Computed values

diaspore-type GaO(OH) was studied in r2SCAN meta-GGA, where its ΔHf equals -1.71 eV/atom. Experimentally, GaO(OH) (Pnma) has a formation enthalpy of -705.1 kJ/mol (powder, from solubility measurements and heat-capacity entropy).
rhombohedral MgS (space group R3m) was studied in r2SCAN meta-GGA, where its net magnetic moment μ equals 0.00 μB per atom.
Within GGA-PBEsol, hexagonal SrMgPd (space group P6̄2m) is found to have a minimum eigenvalue of the electron-phonon resistivity tensor ρe-ph at 300 K of 11.87 μΩ cm, a ratio of the resistivity along the least conductive direction to that along the most conductive of 1.13, a phonon-limited electrical resistivity at 77 K from the Ziman formula of 2.34 μΩ cm, a temperature coefficient of the phonon-limited resistivity at 300 K of 0.35 % per K, a Drude relaxation time at 300 K of 25.9 fs and a DFT-PBEsol intraband plasma frequency of 3.84 eV.
Within HSE06 hybrid DFT, rhombohedral As₄Se₅I₂ (space group R3̄m) is found to have a theoretical band-gap energy of 0.91 eV.
Within r2SCAN meta-GGA, orthorhombic ZrIrSi (space group Pnma) is found to have a spin polarization of the current (negative for minority spin) of 0.0 %, a min. plasma freq. over all directions of 2.41 eV, a largest plasma energy ħω_p along any direction of 3.33 eV, a bulk resistivity times mean free path, ρ0λ of 18.6 10⁻¹⁶ Ω m², a best-axis ρλ product of 15.3 10⁻¹⁶ Ω m² and a highest ρλ among the transport axes of 26.0 10⁻¹⁶ Ω m².
Within r2SCAN+rVV10 with independent particles and HSE06's gap, at long wavelengths, trigonal Cd₃W₄Se₈Br₆ (space group P312) is found to have a zero-frequency birefringence at the independent-particle level of 0.466 and a n(0) (IPA) of 2.76.
Within r2SCAN meta-GGA, cubic NiHg₂In₂ (space group Pn3̄m) is found to have a volume per atom of 22.4 A^3/atom.
hexagonal Ba₂PdBiS (space group P6₃/mmc) was studied in r2SCAN meta-GGA, where its intermediate-to-minimum plasma frequency ratio equals 12.6.